DFT-HSE06 predicts that cubic HeFe₂F₆ in Fm3̄m, No. 225 has a volume of 12.8 Å³/atom.
When Ga2S3 (Cc) is measured, the volume is 21.34 Å³/atom (294 K, diffraction). HSEsol predicts that hexagonal digallium trisulfide in P6₁22, No. 178 has a volume of 21.2 Å³/atom.
DFT-r2SCAN predicts that tetragonal PdYLiGe₂ in I4̄m2, No. 119 has a volume of 17.8 Å³/atom.
DFT-r2SCAN predicts that NaSc(CO3)2 in R-3 has a volume of 11.0 Å³/atom.
DFT-r2SCAN predicts that RbBaAgC4 in I4mm has a volume of 25.4 Å³/atom.
In the lab, NiTiSi (Pnma) shows a volume of 13.19 Å³/atom (diffraction). DFT-r2SCAN gives cubic NiTiSi in F4̄3m, No. 216 a volume of 14.2 Å³/atom.
DFT-r2SCAN predicts that orthorhombic CdPt₂Ca₂ in Immm, No. 71 has a volume of 22.3 Å³/atom.
DFT-r2SCAN predicts that orthorhombic MgScGe in Pnma, No. 62 has a volume of 19.5 Å³/atom.